LAK gives Cu3AuMg2 (R-3m) a calculated VBM–CBM gap of 0.00 eV.
As measured, SiO2 (P3221) at ambient pressure has a highest zone-centre phonon of 1157 cm⁻¹ (1.5 K, infrared reflectivity fit). PBEsol gives alpha-quartz SiO2 (P3221) (at 4.5 GPa) (remark: without LO-TO splitting) a highest optical phonon frequency at Γ of 1125 cm-1.